DFT results

Task: estimate the Stillinger-Weber (force field) result for HgZn3S3Te in R3m (-0.8% biaxial strain in the (0001) plane).
Answer: E(ε) − E(0) 0.909 meV atom⁻¹ and avg. in-plane stress (+ = tension) -0.753 GPa

Q: What does MACE-MPA-0 (machine-learned potential) give for Mg8SeTe7 in Fmm2?
A: The incompressibility is 38 GPa.

Task: estimate the SevenNet-l3i5 (machine-learned potential) result for Hg₅Mg₂S₇ in R3̄m (remark: without LO-TO splitting).
Answer: maximum zone-center phonon frequency (no LO-TO splitting) 294 cm^-1

Q: What does r2SCAN meta-GGA give for Ag₂InSeS₂ in Cc (+1% biaxial strain in the (001) plane)?
A: The longest Ag bond length in the first coordination shell is 2.616 Å and the relative change in the (001) interplanar spacing is -1.124 %.

Task: estimate the r2SCAN+D3(BJ) result for Ga₃TeSe₂ in C2/m.
Answer: volume per atom 26.8 Å³/atom

Q: What does DFT (PBEsol) give for Co₂PtSiGe in Amm2 (at 4 GPa)?
A: The average DOS within approximately ±0.4 eV of the Fermi level is 0.793 states/eV per atom and the highest spin moment of any atom is 0.848 μB.

Q: What does r2SCAN meta-GGA give for Cs₂SrZn₂S₄ in C2/m?
A: The volume per atom is 28.2 Å³/atom.

Task: estimate the HSE06 hybrid DFT result for Mo5Ru2 in C2/m (remark: doubtful: it includes the strain energy of another functional's geometry).
Answer: enthalpy of formation 0.27 eV atom⁻¹

Task: estimate the DFT (PBEsol) result for MgIn₂ in I4/mmm.
Answer: lowest zone-centre optic mode frequency (negative when imaginary) 56.72 cm^-1

Task: estimate the r2SCAN0 result for Hf₂SnSSe₅ in P3m1 (+2% biaxial strain in the (0001) plane, other dimensions held).
Answer: theoretical smallest valence-to-conduction band gap at the same k-point 2.795 eV

Task: estimate the r2SCAN meta-GGA result for SrPd₅Ge₂ in Immm (at 6 GPa).
Answer: theoretical band-gap energy 0.00 eV

Q: What does MACE-MPA-0 (machine-learned potential) give for B₄N₂PAs in P3m1?
A: The incompressibility is 192 GPa.

Task: estimate the HSE06+D3 result for Sb₄TeSe₃Cl₄ in P3m1 (-0.8% biaxial strain in the (0001) plane) (remark: doubtful: the k-points may have missed a band edge, or a crossing of bands).
Answer: theoretical band-gap energy 1.68 eV

Q: What does r2SCAN meta-GGA give for Mg2HgO3 in P2/m?
A: The ρ_calc is 7.269 g/cm^3, the mean distance to the closest neighbouring atom is 2.191 Å, the length of lattice vector a is 5.509 Å, the b-axis length is 3.150 Å, the unit cell dimension c is 7.826 Å and the β angle of the conventional unit cell is 90.25 deg.

Q: What does DFT (PBEsol) give for Fe₃Ni₅ in Cmmm?
A: The net spin moment is 1.38 Bohr magnetons per atom.

Q: What does DFT (PBEsol) give for Cs₂CrClBr₅ in I4mm (spins ferromagnetic)?
A: The net spin moment is 0.23 Bohr magnetons per atom.

Q: What does HSE06 hybrid DFT give for Ba₄Zr₃Se₁₀ in I4/mmm?
A: The theoretical smallest valence-to-conduction band gap at the same k-point is 1.078 eV.

Task: estimate the r2SCAN meta-GGA result for spinel CuCr₂Te₄ (spins up-up-down-down).
Answer: net spin moment 0.00 Bohr magnetons per atom
Measurements on CuCr2Te4 (normal spinel, Fd-3m) find a saturation moment per atom of 0.704 μB.

Task: estimate the DFT (PBEsol) result for FeCo₂Ni in P4/mmm.
Answer: lowest zone-centre optic mode frequency (negative when imaginary) 196.0 cm^-1

Q: What does PET-OMat-S (machine-learned potential) give for KRuBi₂O₆ in R3 (-2.4% biaxial strain in the (0001) plane)?
A: The volume per atom is 15.6 Å³/atom.

Q: What does rVV10 give for ZrSn2S6 in R-3?
A: The elastic stiffness coefficient c33 is 32.96 GPa, the elastic stiffness coefficient c44 is 8.60 GPa and the Poisson's ratio (Hill) is 0.280.

Q: What does rev-vdW-DF2 give for Co₂Se in Cmcm?
A: The enthalpy of formation is -0.13 eV atom⁻¹.

Q: What does MS1 give for tetragonal SiS2 in I-42d (at 1.5 GPa)?
A: The volume per atom is 21.9 Å³/atom.
When SiS2 (I-42d) at ambient pressure is measured, the volume is 21.34 Å³/atom (diffraction).

Q: What does OFR2 give for C₅H₆N₂O₅ in P1̄ (remark: doubtful: it includes the strain energy of another functional's geometry)?
A: The enthalpy of formation is -0.65 eV atom⁻¹.